DFT results

- tetragonal Mg2SnGeP4 (#82): HSE theoretical electronic band gap 2.3 eV
- hexagonal PbTaSe2 (#187): r²SCAN ΔE_f -0.8 eV atom⁻¹
- monoclinic Ti3FeAs2 (#11), double counting: fixed, bands: r2scan, kelvin: 600: r²SCAN+DMFT at 600 K with a fixed double counting, paramagnetic paramagnetic DMFT band gap 0.0 eV, DMFT persistent local moment 1.63 μB, instantaneous local moment (DFT+DMFT) 2.213 μB
- triclinic Ag2I3Cl(001) (#2): r²SCAN+rVV10 specific surface energy 0.2 J/m2
- cubic RbUO3 (#221): r²SCAN magnetic moment 0.0 μB/atom
- monoclinic ReRh2Pt2 (#12): r²SCAN ΔE_f -0.1 eV atom⁻¹
- trigonal SrCd2P2 (#164): HSE theoretical lowest direct bandgap 1.48 eV; vs expt.: band gap 1.29 eV (a direct gap, at 298 K, by photoluminescence, on a powder)
- δ-Ni2Al3(11-20) (#164), NM calculation: r²SCAN specific surface energy 1.9 J/m2
- HfVSi (P4/nmm), compare: elements: GGA-PBEsol DFT energy gap at the PBEsol level 0.00 eV
- tetragonal Ta5Ga3(112) (#140): r²SCAN specific surface energy 2.4 J/m2
- La3BiO7 (Cmcm): r²SCAN K_0 135 GPa
- tetragonal V4Mo3Al(001) (#123): r²SCAN specific surface energy 2.6 J/m2
- monoclinic Sc4SbTe4 (#12): r²SCAN magnetic moment 0.0 μB/atom
- LiNbO3-type magnesium metastannate(01-15): r²SCAN (remark: may be polar) specific surface energy 1.9 J/m2
- tetragonal barium ditelluride(112) (#140): r²SCAN specific surface energy 0.4 J/m2
- hexagonal Ca5Rh19P12 (#189): r²SCAN elastic shear modulus 71 GPa, E 190 GPa
- rhombohedral MgHgTe2(10-14) (#160): r²SCAN specific surface energy 0.3 J/m2
- monoclinic BaSi7N10 (#7): r²SCAN K_0 177 GPa
- BaMo6S8 (R-3): GGA-PBEsol cell volume per atom 19 Å³/atom; vs expt.: volume 19.54 Å³/atom (177 K, diffraction)
- BaInAlTe4 (I222): HSE theoretical electronic band gap 1.9 eV
- orthorhombic Mg5Se4S (#71): diffusion Monte Carlo on cohesion (with LDA's fixed nodes) DMC cohesive energy 3.62 eV atom⁻¹
- CsCl-type nickel monoaluminide: revTPSS ΔE_f -0.6 eV atom⁻¹; vs expt.: formation enthalpy -118 kJ/mol, or -0.611 eV/atom (β′, 298 K)
- rhombohedral Bi2AsS (#166): r²SCAN+rVV10 mass density 8.45 g/cm³, ΔE vs. competing phases 130 meV/atom, cohesion energy 2.89 eV atom⁻¹, D(E_F) 0.46 per eV per atom
- TiCrMn (Amm2), (102) surface: r²SCAN specific surface energy 2.5 J/m2